DFT results

GW (G0W0@PBE) predicts that Nowotny–Juza lithium zinc nitride has a calculated minimum direct band gap of 1.293 eV. In experiments on it, the band gap is 1.98 eV (photoacoustic spectroscopy).

DFT (LDA) gives the calcium cadmium phosphide CaCd2P2 [P-3m1] (-1.2% (0001) biaxial strain) a calculated minimum direct band gap of 0.893 eV. In the lab, unstrained CaCd2P2 (P-3m1) shows a band gap of 1.58 eV (powder, photoluminescence).